Within PET-MAD-S 1.6 (machine-learned potential), CsAgF2 (P4/mmm) is found to have a volume of 21 Å³ per atom. TaNb$_{2}$C$_{3}$ (C2/m, #12) (C2/m-type order, 50% pairs of dissimilar atoms) was studied in SevenNet-0 (machine-learned potential), where its formation energy equals -0.5 eV per atom. Within PBEsol, PbZnSSe (P3m1) (remark: doubtful: it includes the strain energy of another functional's geometry) is found to have a formation energy of -0.5 eV per atom. Within PBEsol, ordered Sc$_{0.75}$Al$_{0.25}$N (R-3m, #166) is found to have a shear modulus (Hill average) of 157.9 GPa, a Young's modulus (Hill average) of 382.9 GPa, an elastic constant C11 of 443.9 GPa, an elastic constant C12 of 122.0 GPa, an elastic constant C13 of 98.08 GPa and an elastic constant C33 of 472.1 GPa. Within PBEsol, ordered Mg$_{0.5}$Zn$_{0.5}$Se (Cm, #8) (+0.8% isotropic strain within the (100) plane) is found to have a hole mass (harmonic mean over directions) of 0.437 m_e, an energy relative to the unstrained cell of 0.749 meV/atom and a mean in-plane stress, positive in tension of 0.670 GPa. B3 MgTe was studied in r2SCAN, where its static dielectric constant equals 7. In the lab, MgTe (β, wurtzite, P63mc) shows a static permittivity of 6.1. ordered Ge$_{0.75}$Si$_{0.25}$O$_{2}$ (R-3, #148) was studied in rigid-ion Morse (force field), where its volume equals 9 Å³ per atom. Sn$_{5}$Cu$_{3}$O$_{8}$ (P4mm, #99) was studied in r2SCAN, where its computed band gap equals 0.0 eV. Within WC, Ca$_{3}$In (Fm-3m, #225) (+2% isotropic strain within the (001) plane) is found to have a density of states within about 0.2 eV of the Fermi level of 0.670 states/eV per atom, a mean Fermi velocity of 4.168 10⁵ m/s, an energy relative to the unstrained cell of 2.465 meV/atom and a mean in-plane stress, positive in tension of 0.653 GPa. Within r²SCAN+rVV10, L12 Fe$_{3}$Al (Pm-3m, #221) (NSP calculation) (remark: doubtful: it includes the strain energy of another functional's geometry) is found to have an energy relative to the ferromagnetic start of 970.2 meV per Fe atom. Within rev-vdW-DF2, ordered PdSe$_{1.5}$S$_{0.5}$ (P2$_{1}$, #4) (uniaxially strained by +0.5% along [010]) is found to have an energy relative to the unstrained cell of 0.230 meV/atom and a uniaxial stress, positive in tension of 0.688 GPa. KRbMn$_{2}$O$_{3}$ (R-3m, #166) was studied in PBEsol (remark: not the ground state), where its volume equals 23 Å³ per atom. Within PBEsol, tetragonal WSi$_{2}$ (-1% isotropic strain within the (001) plane) is found to have a lowest optical phonon at the zone centre (negative if imaginary) of 273.7 cm⁻¹. CoPdGeSi (Pmn2$_{1}$, #31) was studied in PBEsol, where its volume equals 14 Å³ per atom. TaIrCo$_{2}$ (P4/mmm, #123) was studied in r2SCAN, where its density of states within about 0.2 eV of the Fermi level equals 0.626 states/eV per atom and its mean Fermi velocity equals 3.443 10⁵ m/s. Within PBEsol, ordered RuGe$_{0.5}$Si$_{0.5}$ (P4/mmm, #123) (+2% isotropic strain within the (110) plane) is found to have a volume of 13 Å³ per atom. ordered Na$_{0.5}$Li$_{0.5}$TaO$_{3}$ (Cmmm, #65) was studied in LDA, where its computed band gap equals 2.2 eV. Within PBEsol, Sc$_{2}$InN$_{3}$ (C2/m, #12) is found to have a hole mass (harmonic mean over directions) of 0.427 m_e. Within LDA, ZrSn$_{2}$S$_{6}$ (C2/m, #12) (-0.75% isotropic strain within the (001) plane) is found to have a mean electron effective mass of 0.68 electron masses. Within PBEsol+D3(BJ), beta-SbO2 (C2/c) (+0.8% uniaxial strain along [001]) is found to have a computed smallest direct gap of 2.032 eV. Experimentally, unstrained SbO2 (Pna21) has a band gap of 3.26 eV (powder, UV-vis absorption at room temperature). NbMoCN (P3m1, #156) was studied in LDA (remark: doubtful: it includes the strain energy of another functional's geometry), where its formation energy equals -0.8 eV per atom. Within PBEsol, TaVO$_{4}$ (Pmn2$_{1}$, #31) (keeping the TaNbO$_{4}$ lattice) is found to have a density of states within about 0.4 eV of the Fermi level of 0.358 states/eV per atom and a spin polarisation near the Fermi level of 65.37 %. Within PET-OMat-S (machine-learned potential), Ca2HfPtO6 (C2/m) is found to have a volume of 12 Å³ per atom. Within PET-OMAD-S (machine-learned potential), ordered W$_{0.5}$Mo$_{1.5}$N (Cm, #8) (-3% isotropic strain within the (001) plane) is found to have a volume of 12 Å³ per atom.